- A7 Sb: vdW-DF-cx lattice constant a 4.336 Å, lattice constant c 11.153 Å; vs experiment: a = 4.31, c = 11.279 Å (powder, 298 K)
- ferroelectric LiNbO$_{3}$: r²SCAN+rVV10 elastic constant C33 247 GPa, elastic constant C44 63.9 GPa, elastic constant C66 74.6 GPa; vs experiment: C33 243 GPa (single crystal, constant electric field), C44 59.5 GPa (single crystal, constant electric field), C66 72.8 GPa (single crystal)
- AgBiP2Se6 (R-3): optB86b-vdW energy of formation -0.16 eV/atom
- full-Heusler Co$_{2}$FeGe: vdW-DF3-opt2 energy of formation -0.14 eV/atom; vs experiment: formation enthalpy -46 kJ/mol (give or take 0.022, at 298 K, by direct synthesis calorimetry)